Within r²SCAN, Pt3Au2 [R-3m] (+1.5% shear strain between [11-20] and [0001]) (remark: without LO-TO splitting) is found to have a highest-frequency Γ mode without LO–TO splitting of 167 cm^-1.

Zr2Ag3Ge [Pmm2] was studied in MACE-MPA-0 (machine-learned potential), where its ΔEf equals -0.17 eV per atom.

Within HSE06, CGaMo2 MAX phase (-1% (0001) biaxial strain) is found to have a density of states within about 0.2 eV of the Fermi energy of 0.426 states/eV per atom, an E_strained − E_unstrained of 1.752 meV/atom and a mean in-plane stress σ∥ (positive = tensile) of -2.770 GPa.

CaY2O4 (calcium yttrium oxide) [Fd-3m] was studied in GGA-PBEsol, where its volume equals 15.5 A^3/atom.

VAu2 intermetallic [I4/mmm] was studied in WC (remark: not the ground state), where its magnetic moment per atom equals 0.60 μ_B/atom.

Within r2SCAN-L, epsilon-dititanium nitride (-3% (110) biaxial strain) is found to have a volume of 11.8 A^3/atom. As measured, unstrained Ti2N (P42/mnm) has a volume of 12.37 Å³/atom (diffraction).

Within GGA-PBEsol, Sn4PbGeSi2 [I-4] is found to have a B0 of 50 GPa.

Within G0W0+BSE, AsLa2NbO8 [I-4m2] (remark: doubtful) is found to have an electron–hole binding energy of the lowest direct excitonic state of 1.032 eV, a photon energy of the first optically allowed exciton resonance of 6.239 eV and a n at 589 nm including e–h interaction of 1.894.

Within PBEsol+U, Ba2BrCuO2 [R-3m] is found to have a volume of 25.1 A^3/atom. Measurements on it find a volume of 25.94 Å³/atom (diffraction).

MnPt5 [P2/m] was studied in MACE-MPA-0 (machine-learned potential), where its volume equals 15.3 A^3/atom.

Au3PS4 [P-43m] was studied in BLYP, where its density of states within about 0.2 eV of the Fermi energy equals 0.162 states/eV per atom.

Within r²SCAN, ordered Rb0.5Cs0.5TlBr0.5Cl1.5 [Pm] (remark: without LO-TO splitting) is found to have a highest-frequency Γ mode without LO–TO splitting of 140 cm^-1.

Hf3Ru2Co intermetallic [P4/mmm] was studied in r2SCAN+rVV10, where its density of states within about 0.2 eV of the Fermi energy equals 0.488 states/eV per atom.

AgCdCuS4Sn [I-4] was studied in r2SCAN+rVV10, where its effective mass of electrons equals 0.08 m₀.

Within HSE06, monoclinic manganese metavanadate is found to have a calculated bandgap of 1.93 eV. As measured, it has a band gap of 1.31 eV (powder, diffuse reflectance).

Within SevenNet-0 (machine-learned potential), Al6WO12 (aluminum tungsten oxide) [R-3] is found to have a frequency of the lowest Γ-point optical mode (negative values denote imaginary frequencies) of 184.9 cm^-1.

Within r²SCAN, Zr2CAs [R3m] is found to have a volume of 16.5 A^3/atom.

Within r²SCAN, pyrite-type GeN2 [Pa-3] (pressurized to 10 GPa) is found to have a volume of 8.2 A^3/atom.

RhCuAl2 intermetallic [Fm-3m] was studied in GGA-PBEsol (remark: without LO-TO splitting), where its highest-frequency Γ mode without LO–TO splitting equals 312 cm^-1.

Al3As2N [I-4m2] (-1.5% uniaxial strain parallel to [110]) was studied in GGA-PBEsol, where its volume equals 17.6 A^3/atom.

Pb4Se2SnTe3 [R3m] was studied in GGA-PBEsol, where its calculated lowest direct bandgap equals 0.289 eV.

Within GGA-PBEsol, ordered In0.625Ga0.375N [Cm] is found to have a ΔEf of -0.17 eV per atom.

YCuOSe [P4/nmm] was studied in PET-OMat-S (machine-learned potential), where its modulus of rigidity (Hill average) equals 33.96 GPa, its E_VRH equals 89.22 GPa, its C11 equals 168.7 GPa, its C12 equals 49.47 GPa, its C13 equals 51.19 GPa and its C33 equals 99.12 GPa.

Within HSE06, AlBSe4Zn [I-4] is found to have a ΔEf of -0.66 eV per atom.

ScNbO4 (scandium niobate) [C2/c] was studied in r²SCAN, where its ΔEf equals -3.34 eV per atom.

Within r²SCAN, W2RhAg intermetallic [I4/mmm] is found to have a basal-plane ρλ of 8.624 10⁻¹⁶ Ω m² and a ρλ along the c-axis of 12.32 10⁻¹⁶ Ω m².

BaSr2S3 (barium strontium sulfide) [P-3m1] was studied in PET-MAD-S 1.6 (machine-learned potential), where its maximum zone-centre vibrational frequency of the computational cell equals 266.4 cm^-1.

Within rMS-RPBEl, Mg3La [Pm-3m] is found to have a density of states within about 0.2 eV of the Fermi energy of 1.183 states/eV per atom and a Fermi-surface average of vF of 3.315 10⁵ m/s.

CaInMnF6 (calcium indium manganese fluoride) [P312] was studied in GGA-PBEsol, where its spin polarization P close to the Fermi level equals 100 % and its maximum spin magnetic moment on a single atom equals 3.527 μB.

Within GGA-PBEsol, Sn3PbSi2 [Imm2] (+3.6% biaxial strain in the (100) plane, other dimensions held) (remark: without LO-TO splitting) is found to have a highest-frequency Γ mode without LO–TO splitting of 295 cm^-1.

Within r²SCAN, YbCo2 intermetallic [I41/amd] is found to have a magnetic moment per atom of 0.98 μ_B/atom.

Within r²SCAN, monoclinic hafnium dioxide [P21/c] (+2% (010) biaxial strain) is found to have an E_strained − E_unstrained of 8.058 meV/atom and a mean in-plane stress σ∥ (positive = tensile) of 6.169 GPa.